Computed values

magnesium selenite (No. 148) / HSE / theoretical least direct gap 5.62 eV / theoretical band gap with spin-orbit coupling 5.61 eV
Ba122 (No. 139), (103) surface / r²SCAN / work function 3.55 eV; vs experiment: BaFe2As2 (122-type iron arsenide, I4/mmm): work function 1.8 eV ((001) face, photoemission spectroscopy)
Ni7Al (No. 139) / r2SCAN, with independent particles / film's extinction coefficient k at 193 nm 1.98 / film's refractive index n at 193 nm 1.40 / thickness for an optical density of 3 at 193 nm 55 nm
Ga2AlAsTe3 (No. 8), (010) surface / r²SCAN / surface energy 0.40 J/m2
Mg2CdS3 (Cc) / r2SCAN+rVV10 / density 3.06 g/cm³ / energy above competing phases 39 meV/atom / cohesive energy 3.72 eV/atom
LaYO2(O2) (No. 8), (201) surface / r²SCAN / surface energy 0.91 J/m2
Fe7Ni (No. 229) / r²SCAN / density 8.08 g/cm³ / energy above competing phases 2 meV/atom / cohesive energy 4.71 eV/atom / states at Fermi level 0.29 per eV per atom
KBaGa (No. 63), (010) surface / r²SCAN / surface energy 0.10 J/m2
Sr5Ta2O10 (No. 4), (010) surface / r²SCAN (remark: may be polar) / surface energy 1.44 J/m2
Ni2InNbO6 (No. 146), gap: HSE06, wavelength: 589, thickness: 500 / r2SCAN+U with independent particles and HSE06's gap, where absorption reaches 1 per μm (remark: by direct transitions alone, 0.40 eV above the indirect gap) / photon energy at which absorption reaches 1 per μm 4.31 eV
CrVO5 (No. 85) / r2SCAN+U+rVV10 / shear modulus 45 GPa / Young's modulus 103 GPa
rubidium ozonide (No. 14) / r2SCAN, with HSE06's ε∞ / highest vibration at Γ, with the longitudinal shift 1087 cm⁻¹ / static birefringence 0.324
Cu2ZrSe3 (No. 12) / HSE / net moment 0.00 μB/atom
CaBi2 (No. 63), (130) surface / r²SCAN / work function 3.68 eV
Pt4Cu3Ga (No. 47) / r²SCAN / density 15.79 g/cm³ / energy above competing phases 11 meV/atom / cohesive energy 4.99 eV/atom / states at Fermi level 0.39 per eV per atom
Mg3MnNi2 (No. 227) / r2SCAN+DMFT at 600 K with a fixed double counting, paramagnetic, with an assumed rate for phonons / resistivity at 600 K by DMFT 110 μΩ cm / Seebeck coefficient at 600 K by DMFT 6.7 μV/K